Simulation summary

formula, symmetry, system, theory, remark, result, lab value
rhombohedral Sn2AsS, R-3m, [11-20] axis strained uniaxially by -2.4%, DFT (r2SCAN), -, "near-Fermi-level density of states (DOS, window half-width ≈ 0.2 eV) 0.455 states/eV per atom; ⟨vF⟩ 7.193 10⁵ m/s; uniaxial normal stress (compression negative) -1.345 GPa", -
1T-palladium diselenide, -, -, r2SCAN+SOC, -, atomic volume 20.5 Å³/atom, PdSe2 (Pbca): volume 21.20 Å³/atom (diffraction)
L12 trinickel aluminide, -, +1.2% equibiaxial strain in (110), hybrid DFT (HSE06), without LO-TO splitting, highest-frequency Γ mode without LO–TO splitting 329 cm-1, -
MgSrZn2O4, I-42m, -, DFT-PBEsol, -, atomic volume 12.6 Å³/atom, -
LaAu2ZnCd, F222, -, DFT (r2SCAN), -, "near-Fermi-level density of states (DOS, window half-width ≈ 0.4 eV) 0.497 states/eV per atom; largest normal-mode wavenumber at the simulation cell's Brillouin-zone center 162.8 cm-1; enthalpy of mixing ΔH_mix from the I4/mmm end members LaAu2Zn2 and LaAu2Cd2 21.74 meV per atom", -
rhombohedral BiMgO3, R-3, -, DFT-PBEsol, without LO-TO splitting, highest-frequency Γ mode without LO–TO splitting 551 cm-1, -
rhombohedral ZnCd3BeTe5, R3m, -, DFT (LDA), -, CBM effective mass 0.07 mₑ, -
Co2Ni3Ag, P4/mmm, -, EAM (force field), -, frequency of the lowest Γ-point optical mode (negative values denote imaginary frequencies) 72.55 cm-1, -